DFT results

[PET-OMat-S (machine-learned potential)] Fe6SnGe2Si3 [P3m1, #156]: V/N = 14.1 Å^3/atom
[PBEsol] Mg3SbH3 [Pm-3m]: V/N = 20.2 Å^3/atom
[GFN1-xTB (tight binding)] Si3C2Ge [P3m1], at 4.5 GPa: V/N = 14.4 Å^3/atom
[PBEsol] Ga3AsSb2 [P3m1, #156], ε_[1-100] = +1.2%, uniaxial: V/N = 26.8 Å^3/atom
[PBE+D3(BJ)] VPtSe4 [C2/m, #12], -2.4% (100) biaxial strain: V/N = 19.6 Å^3/atom
[r2SCAN] Cu: V/N = 11.5 Å^3/atom; vs expt.: volume = 11.81 Å³/atom (diffraction)
[PBE] HfMoTiN3 [Imm2, #44]: V/N = 10.6 Å^3/atom
[PET-MAD-S 1.6 (machine-learned potential)] B2 CoGa, ε_[111] = +1.6%, uniaxial: V/N = 11.5 Å^3/atom; vs expt.: unstrained CoGa (Pm-3m): volume = 11.92 Å³/atom (diffraction)
[PBEsol] CaMnFeP2 [I-4m2, #119], +1% (001) biaxial strain: V/N = 14.3 Å^3/atom
[GFN1-xTB (tight binding)] WMoS3Se [P3m1, #156], external pressure of 2 GPa: V/N = 17.2 Å^3/atom
[PBE] Au2CuAl [P-6m2, #187], external pressure of 4 GPa: V/N = 15.6 Å^3/atom
[PBEsol] Li4TaBiV2O12 [R3, #146], +2.4% (0001) biaxial strain: V/N = 10.5 Å^3/atom
[PET-OMAD-S+D3(BJ) (machine-learned potential)] ZrPtS4 [P2/c], at 2 GPa: V/N = 18.0 Å^3/atom
[r2SCAN] MgGeO3 [Cm, #8], ε_[100] = +1%, uniaxial: V/N = 10.8 Å^3/atom; vs expt.: unstrained MgGeO3 (C2/c): volume = 10.88 Å³/atom (293 K, diffraction)
[r2SCAN] anatase-type ZrO2 [I41/amd]: V/N = 14.4 Å^3/atom; vs expt.: ZrO2 (P21/c): volume = 11.88 Å³/atom (diffraction)
[MACE-MPA-0 (machine-learned potential)] TiCo2Al [P4/mmm, #123]: V/N = 12.3 Å^3/atom
[PET-MAD-S 1.6 (machine-learned potential)] ordered Hf0.5Zr0.5O2 [P-4m2, #115]: V/N = 11.2 Å^3/atom
[vdW-DF-cx] wurtzite AlN [P63mc]: V/N = 10.5 Å^3/atom; vs expt.: volume = 10.43 Å³/atom (diffraction)
[vdW-DF-cx] NbPt2S6 [C2/m, #12]: V/N = 18.9 Å^3/atom
[GFN1-xTB (tight binding)] rutile TiO2 [P42/mnm], -1.5% biaxial strain in the (110) plane: V/N = 9.1 Å^3/atom; vs expt.: unstrained TiO2 (P42/mnm): volume = 10.41 Å³/atom (diffraction)
[SevenNet-l3i5 (machine-learned potential)] Cs2SnCl3I3 [R3m, #160]: V/N = 42.6 Å^3/atom
[PBE] ordered Sn0.25Ge0.375Si0.375 [Cm, #8], ε_[001] = -0.8%, uniaxial: V/N = 25.2 Å^3/atom
[PBE] Sr2Ni2Al [Fdd2]: V/N = 22.7 Å^3/atom
[r²SCAN+D3(BJ)] ZrTiSe4 [P2/m], +0.75% biaxial strain in the (100) plane: V/N = 23.9 Å^3/atom; vs expt.: unstrained ZrTiSe4 (P2/m): volume = 23.13 Å³/atom (diffraction)
[SevenNet-l3i5 (machine-learned potential)] BaMnWSnO6 [F-43m]: V/N = 14.1 Å^3/atom
[SevenNet-0 (machine-learned potential)] CdSiCS [P3m1, #156]: V/N = 16.0 Å^3/atom
[PBEsol] Ta2MoGa [Fm-3m, #225]: V/N = 16.3 Å^3/atom
[PET-OMat-S (machine-learned potential)] Mn3Zn2Ga [P4/mmm, #123]: V/N = 13.6 Å^3/atom
[PBEsol] AgLaF4 [P-6m2, #187]: V/N = 12.9 Å^3/atom
[MACE-MPA-0 (machine-learned potential)] CaAl2Si2-type BaCd2As2: V/N = 28.3 Å^3/atom
[PBE+D3(BJ)] Mo2SSe2Te [P3m1], P3m1 order with 31% unlike pairs: V/N = 20.0 Å^3/atom
[PBE] W2AgNi [Pmmm, #47]: V/N = 15.1 Å^3/atom